formula	space group	system	method	remark	mean atomic volume [Å^3/atom]	observed
ordered Cd0.25Zn0.75O	#1	-	GGA-PBEsol	-	12.9	-
AlBN2	Cmm2	-	rev-vdW-DF2	-	11.7	-
ordered W0.25Mo0.75Se0.25Te1.75	#6	-	r2SCAN+D3(BJ)	-	25.2	-
AlIn2Sb3	#156	-	GGA-PBE	-	34.0	-
ordered CuIn0.5Ga0.5Se2	#82	-	LDA	-	22.4	-
AlFe2MnO6	#123	at 8 GPa	PET-OMat-S (machine-learned potential)	-	9.8	-
FeMn2Ni4Pt	#25	+3% biaxial strain in the (010) plane	MACE-MPA-0 (machine-learned potential)	-	12.6	-
Mo2S6W	#8	-	PBE+D3(BJ)	-	17.2	-
ordered Hf0.5Zr0.5Cl4	#3	+1% biaxial strain in the (001) plane	PBE+D3(BJ)	-	27.9	-
YCrO3	R-3c	-	GGA-PBE	-	11.1	-
Ga5InN6	P3m1	-	PET-OMAD-S+D3(BJ) (machine-learned potential)	-	11.8	-
ordered Na0.8Li0.2Br	#139	-1% uniaxial strain along [001]	GGA-PBE	-	26.2	-
ordered Cs2Hf0.5Zr0.5I6	#166	-	PET-OMat-S (machine-learned potential)	-	48.2	-
AuCu2RhZn4	#47	-	SevenNet-l3i5 (machine-learned potential)	-	14.2	-
C4NbTiW2	#25	-	WC	-	10.7	-
NbPtRu2	#225	-	RPBE	-	15.6	-
O6Sn5	#14	-2% uniaxial strain along [001]	MACE-MPA-0+D3(BJ) (machine-learned potential)	-	17.6	-
Ba2O6PbSn	#225	at 6 GPa	GGA-PBE	-	14.7	-
Nd2CoO4	Fmmm	-	PET-OMat-S (machine-learned potential)	not the ground state	12.9	-
zinc(II) oxide	-	-	GGA-PBEsol	-	11.9	volume 11.90 Å³/atom (298 K, diffraction)
MnMo	#166	-	MACE-MPA-0 (machine-learned potential)	not the ground state	14.1	-
tetragonal diplatinum silicide	-	+1.2% uniaxial strain along [100]	CHGNet 0.3.0 (machine-learned potential)	-	15.8	unstrained Pt2Si (I4/mmm): volume 15.49 Å³/atom (diffraction)
Co2PtPdSi2	P-4m2	+4.5% uniaxial strain along [001]	GGA-PBE	-	14.2	-
Na2LiBi3S6	P2/m	-	GGA-PBE	-	22.8	-